DFT results

Formula  Symmetry  System  Functional  Volume [Å³/atom]  experiment
barium copper telluride Ba2CuTe3  P-6  at a pressure of 6 GPa  PBEsol  35.1  -
B2NAs  P-6m2  -  LDA  12.8  -
ordered Sn0.5Si0.5O2  P-3m1  -  rigid-ion Morse (force field)  22.3  -
nickel gold germanide Ni2AuGe  Fm-3m  -  PBEsol  13.1  -
CSi5  I-4m2  -  PET-OMat-S (machine-learned potential)  16.7  -
SiC  P6_3/mmc  at a pressure of 4 GPa  rev-vdW-DF2  13.2  SiC (R3m) at ambient pressure: volume = 10.33 Å³/atom (diffraction)
GeTiO4  F-43m  -  r2SCAN  22.9  -
KInP2O7  C2  -  PBEsol  16.1  KInP2O7 (P21/c): volume = 14.16 Å³/atom (293 K, diffraction)
rhombohedral MoS2  -  under uniaxial strain of +0.8% in the [11-20] direction  PBE+D3(BJ)  17.2  unstrained MoS2 (R3m): volume = 17.68 Å³/atom (diffraction)
B2 TiFe  -  +1.2% biaxial strain parallel to (001)  EAM (force field)  14.2  unstrained TiFe (Pm-3m): volume = 13.18 Å³/atom (diffraction)
BiSbS3  C2/m  -  r²SCAN+D3(BJ)  25.8  -
scandium titanium selenide Sc2Ti2Se7  C2/m  -  PBEsol  26.4  -